Calculated properties

Co7Ag (#225) was studied in r2SCAN+rVV10, where its V/N equals 12 Å3/atom.
Within GGA-PBEsol, Sr3Ta2TiO9 (#164) is found to have a V/N of 13 Å3/atom.
Sc4AgNi2Zn (#166) was studied in HSE, where its V/N equals 18 Å3/atom.
α-Ta2C (P-3m1) was studied in r²SCAN, where its V/N equals 14 Å3/atom. As measured, it has a volume of 13.77 Å³/atom (293 K, diffraction).